Computed values

Ta1 V1 W2 (space group Fm-3m)
functional: DFT-r2SCAN
calculated band-gap energy: 0.00 eV

As1 Au2 S2 (space group C2/m)
functional: DFT-HSE06
calculated band-gap energy: 2.13 eV

Cr1 F5 Li1 Rb2 (space group I4/mmm)
functional: r²SCAN+U+rVV10
calculated band-gap energy: 2.72 eV

Ca1 Co2 Ni3 (space group P6/mmm)
functional: DFT-r2SCAN
calculated band-gap energy: 0.00 eV

AlO(OH)·H2O (space group Pc)
functional: r²SCAN+rVV10
calculated band-gap energy: 6.10 eV

Cs4LaTaP4 (space group I222)
functional: DFT-r2SCAN
calculated band-gap energy: 1.01 eV

Na1 Nb1 S6 (space group Cc)
functional: DFT-HSE06
calculated band-gap energy: 2.50 eV

Zr2Br3Cl (space group Pm)
functional: DFT-HSE06
calculated band-gap energy: 0.47 eV

CaY2O4 (space group Fd-3m)
functional: DFT-HSE06
calculated band-gap energy: 5.81 eV

rhombohedral caesium germanium bromide (space group R3m)
functional: DFT-HSE06
calculated band-gap energy: 1.37 eV

SrAcCuH6 (space group I4mm)
functional: r²SCANh
calculated band-gap energy: 1.22 eV

potassium vanadium trioxide (space group Pbcm)
functional: DFT-r2SCAN
calculated band-gap energy: 3.43 eV
experimental value: band gap = 3.1 eV (powder, 295 K, diffuse reflectance)